Computed values

* wurtzite CdSe, +2.4% (0001) biaxial strain, out-of-plane dimension fixed: PBE calculated minimum direct band gap 0.418 eV [measured: unstrained CdSe (hexagonal, P63mc): band gap 1.7 eV]
* wurtzite GaN (P63mc), at 4 GPa: HSE06@PBE calculated minimum direct band gap 3.375 eV [measured: GaN (P63mc) at ambient pressure: band gap 3.36 eV (300 K, direct)]
* wurtzite BeO (P63mc), +1.5% uniaxial strain along [0001]: HSE06@PBE calculated minimum direct band gap 9.375 eV [measured: unstrained BeO (P63mc): band gap 10.6 eV]
* beta-Ga2O3 (C2/m), +3% uniaxial strain along [010]: LDA calculated minimum direct band gap 1.755 eV [measured: unstrained Ga2O3 (β, C2/m): smallest direct gap 4.9 eV (ARPES)]
* CsRbGa₆ (Cm), under +5.4% shear between [010] and [100]: PBE0@PBE calculated minimum direct band gap 1.277 eV
* Ba2YNbO6 (Fm-3m), +2% biaxial strain in the (111) plane: GW (G0W0 from PBE) calculated minimum direct band gap 4.245 eV [measured: unstrained Ba2YNbO6 (Fm-3m): band gap 3.8 eV (powder, diffuse reflectance)]
* AlB₅N₆ (P3m1), +2% uniaxial deformation along [11̄00]: PBE+D3 calculated minimum direct band gap 4.627 eV
* PbSb₂Te₄, ultrathin sheet: r2SCAN calculated minimum direct band gap 1.223 eV
* PbBr₂ (Cmce), +1% (001) biaxial strain, out-of-plane dimension fixed: HSE06 calculated minimum direct band gap 3.491 eV [measured: unstrained PbBr2 (Pnma): band gap 4.1 eV (8 K, two-photon excitation spectroscopy)]
* HgZnS₂ (P6₃mc), +2.4% uniaxial deformation along [112̄0]: LDA calculated minimum direct band gap 0.148 eV
* SnSi₁₁ (Cm): HSE06@PBE calculated minimum direct band gap 1.140 eV
* KPb₂PF₂ (P6̄m2), P = 2 GPa: HSE06@PBE calculated minimum direct band gap 1.614 eV